Simulation summary

monoclinic Al4 O8 Sn1 (C2/m, No. 12)
functional: MS0
remark: doubtful: it includes the strain energy of another functional's geometry
heat of formation: -2.91 eV/atom

trigonal C2 Ge1 Pb5 (P3m1, No. 156)
functional: r2SCAN
mean atomic volume: 26.1 Å³/atom

rhombohedral Ba1 S3 Sn1 (R-3c, No. 167)
functional: PBEsol
mean atomic volume: 24.8 Å³/atom

Ba2Y2O5 (C2/m)
functional: PBEsol
average electron effective mass: 0.69 mₑ

rock salt NaCl (Fm-3m, No. 225), +1.6% biaxial strain parallel to (110)
functional: PBEsol
ε(0): 6.4
lab value: unstrained NaCl (Fm-3m): static permittivity = 5.62 (static)

orthorhombic O4 Sn1 Zn2 (Cmmm, No. 65)
functional: MACE-MPA-0 (machine-learned potential)
remark: without LO-TO splitting
highest Γ-point phonon frequency: 616 1/cm
lab value: O4 Sn1 Zn2 (inverse spinel, Fd-3m): highest zone-centre phonon = 667 cm⁻¹ (ceramic, 300 K, Raman spectroscopy)

Ga4AlP2As3 (R3m)
functional: TASK
calculated minimum vertical band gap: 2.095 eV

hexagonal Ga1 Ge1 La2 Si2 (P-6m2, No. 187)
functional: vdW-DF2
remark: doubtful: it includes the strain energy of another functional's geometry
heat of formation: -0.40 eV/atom

monoclinic Au9 Ni1 Pt2 (C2/m, No. 12)
functional: PBEsol
calculated band-gap energy: 0.00 eV

orthorhombic Ge1 O2 Si1 Sr6 (Imm2, No. 44), under 1.5 GPa
functional: HSE06
calculated minimum vertical band gap: 0.564 eV

hexagonal Al3 Cu1 In2 Y3 (P-62m, No. 189)
functional: HSE06
mean atomic volume: 21.8 Å³/atom

tetragonal Co1 Mg5 (P4/mmm, No. 123)
functional: r2SCAN
ρ × λ parallel to the c axis: 11.26 10⁻¹⁶ Ω m²

NaLaRuH6 (F-43m)
functional: HSE06
calculated band-gap energy: 3.66 eV

trigonal Ba1 La1 Ni2 P2 (P-3m1, No. 164), constrained to the BaLaNi2As2 lattice
functional: r2SCAN
remark: without LO-TO splitting
highest Γ-point phonon frequency: 230 1/cm

hexagonal Al6 Sc2 Y1 (P6/mmm, No. 191)
functional: HSE06
mean atomic volume: 19.2 Å³/atom

triclinic Ni3 O8 V2 (P-1, No. 2)
functional: PBEsol
remark: doubtful: the gap is so narrow that the bands may be crossed or inverted
calculated band-gap energy: 0.10 eV
lab value: Ni3 O8 V2 (Kagome staircase, Cmce): band gap = 2.29 eV (single crystal, 300 K, optical absorption)

tetragonal ordered Sn0.5Ge0.5Se2 (P-42c, No. 112)
functional: PBEsol
remark: doubtful: the gap is so narrow that the bands may be inverted
average electron effective mass: 0.11 mₑ

orthorhombic Ge1 Ni1 Ti1 (Pnma, No. 62), +0.75% biaxial strain parallel to (001)
functional: r²SCAN+rVV10
mean atomic volume: 13.7 Å³/atom

tetragonal Al1 Cu1 Ru2 (I4/mmm, No. 139), constrained to the Pt2CuAl lattice
functional: GAM
calculated band-gap energy: 0.00 eV

orthorhombic Rh2 Ta1 (Cmmm, No. 65)
functional: r²SCAN+SOC
mean atomic volume: 14.9 Å³/atom

tetragonal Ca1 In1 N1 (P4/nmm, No. 129)
functional: r2SCAN
average DOS within approximately ±0.2 eV of the Fermi level: 0.116 states/eV per atom

V2CAs2 (C2/m)
functional: r²SCAN+D3(BJ)
mean atomic volume: 14.6 Å³/atom

trigonal P2 Sr1 Zn2 (P-3m1, No. 164)
functional: PET-OMAD-S (machine-learned potential)
C44: 39.34 GPa
polycrystalline Poisson's ratio ν (Hill average): 0.230
longitudinal wave velocity of the polycrystalline aggregate: 5.225 km/s
polycrystalline transverse sound velocity: 3.095 km/s
Debye characteristic temperature from elastic data: 376.8 K

orthorhombic Co6 Cr3 Ga1 In2 (Immm, No. 71)
functional: PBEsol
mean atomic volume: 12.2 Å³/atom